DFT results

Y2SSe2 (#166) by PET-OMAD-S+D3(BJ) (machine-learned potential) (remark: without LO-TO splitting) => top zone-centre optical mode 285 cm^-1
CaNiCu2 (#160) by r2SCAN (remark: without LO-TO splitting) => top zone-centre optical mode 268 cm^-1
HgCd2Te3 (#31) by r2SCAN (remark: without LO-TO splitting) => top zone-centre optical mode 150 cm^-1
BCl3 (#176), at 2 GPa by vdW-DF3-opt2 (remark: without LO-TO splitting) => top zone-centre optical mode 906 cm^-1
PbSiP2 (#122), lattice parameters set to CdSiP2 values by PET-OMAD-S (machine-learned potential) (remark: without LO-TO splitting) => top zone-centre optical mode 562 cm^-1
TiAl3-type Pd3In (#139) by HSE06 (remark: without LO-TO splitting) => top zone-centre optical mode 200 cm^-1
ordered ScGa0.5Al1.5 (#166) by HSE06 (remark: without LO-TO splitting) => top zone-centre optical mode 452 cm^-1
Bi3AsSe6 (#160) by SevenNet-0+D3(BJ) (machine-learned potential) (remark: without LO-TO splitting) => top zone-centre optical mode 184 cm^-1
HfAu5 (#189) by HSE06 (remark: without LO-TO splitting) => top zone-centre optical mode 136 cm^-1
SrO2 (#71), lattice parameters set to CaO2 values by HSE06 (remark: without LO-TO splitting) => top zone-centre optical mode 1022 cm^-1 [observed: unstrained SrO2 (I4/mmm): highest zone-centre phonon = 865 cm⁻¹ (powder, Raman)]
Ba2AuAs (#225) by r2SCAN (remark: without LO-TO splitting) => top zone-centre optical mode 103 cm^-1
Al2SnSe (#122) by PBEsol (remark: without LO-TO splitting) => top zone-centre optical mode 336 cm^-1
Sr4Ir2Pt2C3N (#69) by r2SCAN (remark: without LO-TO splitting) => top zone-centre optical mode 927 cm^-1
Cd2SnS2Se (#156) by optPBE-vdW (remark: without LO-TO splitting) => top zone-centre optical mode 231 cm^-1
ZnGa2SnN4 (#121) by PET-MAD-S 1.6+D3(BJ) (machine-learned potential) (remark: without LO-TO splitting) => top zone-centre optical mode 684 cm^-1
In3AlNSb3 (#38), +4.5% shear, axes [010] and [001] by PBEsol (remark: without LO-TO splitting) => top zone-centre optical mode 442 cm^-1
InNbO4 (#216), lattice parameters set to YNbO4 values by SevenNet-0 (machine-learned potential) (remark: without LO-TO splitting) => top zone-centre optical mode 870 cm^-1 [observed: unstrained InNbO4 (P2/c): highest zone-centre phonon = 817 cm⁻¹ (powder, Raman spectroscopy)]
ordered In0.4Ga0.4Al0.2Sb (#160) by PET-OMAD-S (machine-learned potential) (remark: without LO-TO splitting) => top zone-centre optical mode 309 cm^-1
Al2RuCu (#225) by PET-OMat-S (machine-learned potential) (remark: without LO-TO splitting) => top zone-centre optical mode 310 cm^-1
Pt7Al (#225) by GFN1-xTB (tight binding) (remark: without LO-TO splitting) => top zone-centre optical mode 222 cm^-1
MoPd4 (#87), (001)-plane biaxial strain: +1% by SevenNet-l3i5 (machine-learned potential) (remark: without LO-TO splitting) => top zone-centre optical mode 187 cm^-1
ω-Nb (#191) by HSE06 (remark: without LO-TO splitting) => top zone-centre optical mode 204 cm^-1
ordered GaP0.5As0.25Sb0.25 (#156) by GFN1-xTB (tight binding) (remark: without LO-TO splitting) => top zone-centre optical mode 333 cm^-1
CaWO4 (I41/a) by vdW-DF-cx (remark: without LO-TO splitting) => top zone-centre optical mode 903 cm^-1 [observed: highest zone-centre phonon = 912 cm⁻¹ (scheelite, single crystal, Raman, Ag mode)]